- Cs2RbVO3 (space group P21/c): PBE+U unit cell dimension a 8.335 angstrom, b 7.178 angstrom, c lattice constant 11.32 angstrom, conventional unit cell angle β 94.80 degrees
- Ga2InBN4 (space group P3m1): HSEsol computed bandgap 2.01 eV
- TiRuCl6, 2D sheet: DFT-PBEsol average nearest-neighbor distance 2.355 angstrom, vertical distance between the top and bottom atoms 2.806 angstrom, unit cell dimension a 5.686 angstrom, avg. NN distance at the Ti site (6 neighbors) 2.360 angstrom
- Y3GaN4 (space group P3m1): DFT-PBE volume 16.6 Å³/atom
- Fe2CaPAs (space group I4mm): DFT-PBEsol unit cell dimension a 3.856 angstrom, c lattice constant 9.981 angstrom, theoretical density 5.766 g/cm³, average nearest-neighbor distance 2.370 angstrom
- Sc3HfCu8 (space group R3m): PET-OMat-S (machine-learned potential) volume 15.0 Å³/atom
- WTeO6 (space group P4mm): MACE-MPA-0 (machine-learned potential) (remark: without LO-TO splitting) highest optical phonon frequency at Γ 879 1/cm
- MoTiN2 (space group R-3m): DFT-PBE lowest Γ-point phonon frequency excluding acoustic modes (imaginary reported as negative) 123.2 1/cm
- V3Pt5C2 (space group P4/mbm): DFT-PBE volume 13.6 Å³/atom
- AlGa2P3 (space group Cm): MS2 (remark: doubtful: it includes the strain energy of another functional's geometry) energy per atom referenced to the Imm2 atomic arrangement -0.246 meV/atom
- In2PAs (space group Cm): DFT-PBEsol shortest As nearest-neighbour distance 2.609 angstrom, distance from As to its farthest first-shell neighbor 2.635 angstrom
- TiZrPb2O6 (space group P4/mmm): DFT-PBE (remark: doubtful) electron band mass 0.74 m0
- Li2AgAuPd2O4 (space group Pmm2): PW91 computed E_g^dir 0.655 eV
- BaGa2As2 (space group P21/c), at 1.5 GPa: HSE03 computed E_g^dir 1.738 eV
- V5HfCN5 (space group P3m1), under biaxial strain of -3.6% in the (0001) plane, other dimensions fixed: DFT-r2SCAN average nearest-neighbor distance 2.041 angstrom, shortest V nearest-neighbour distance 2.006 angstrom, distance from V to its farthest first-shell neighbor 2.056 angstrom
- AlSb (space group F-43m), +1.5% biaxial strain in the (111) plane: DFT-PBE computed bandgap 0.88 eV; vs experimental value: unstrained AlSb (F-43m): band gap 1.68 eV (27 K)
- NbTaLi2O6 (space group R-3): DFT-PBE direction-averaged hole mass m_h (harmonic mean) 1.775 m0, G_Hill 98.51 GPa, E_Hill 240.4 GPa, single-crystal elastic constant C11 264.5 GPa, single-crystal elastic constant C12 50.39 GPa
- Al2CoIr (space group Fm-3m), +2% [111] uniaxial strain, lateral dimensions fixed: MACE-MPA-0 (machine-learned potential) total energy per atom referenced to zero strain 5.727 meV/atom, σ (uniaxial, tension positive) 6.896 GPa
- Ge2SbAuTe5 (space group P3m1), +2% isotropic strain within the (0001) plane: DFT-r2SCAN near-Fermi-level density of states (DOS, window half-width ≈ 0.2 eV) 0.586 states/eV per atom
- Tl2SbBi (space group P4/mmm): PBE+D3(BJ) theoretical density 10.39 g/cm³, average nearest-neighbor distance 3.345 angstrom, unit cell dimension a 4.730 angstrom, c lattice constant 5.282 angstrom, avg. NN distance at the Tl site (12 neighbors) 3.478 angstrom
- LaPdCu4 (space group R3m): DFT-PBEsol unit cell dimension a 4.966 angstrom, c lattice constant 13.10 angstrom, theoretical density 8.892 g/cm³, average nearest-neighbor distance 2.612 angstrom, shortest La nearest-neighbour distance 2.910 angstrom, distance from La to its farthest first-shell neighbor 3.186 angstrom
- InCuGeSe4 (space group I-4): DFT-PBEsol volume 24.8 Å³/atom
- PdNiSn2 (space group Pmn21): LAK D(E_F) 0.236 states/eV per atom
- ZnMgGe4O10 (space group Amm2): DFT-PBE θ_D from the mean sound velocity 543.7 K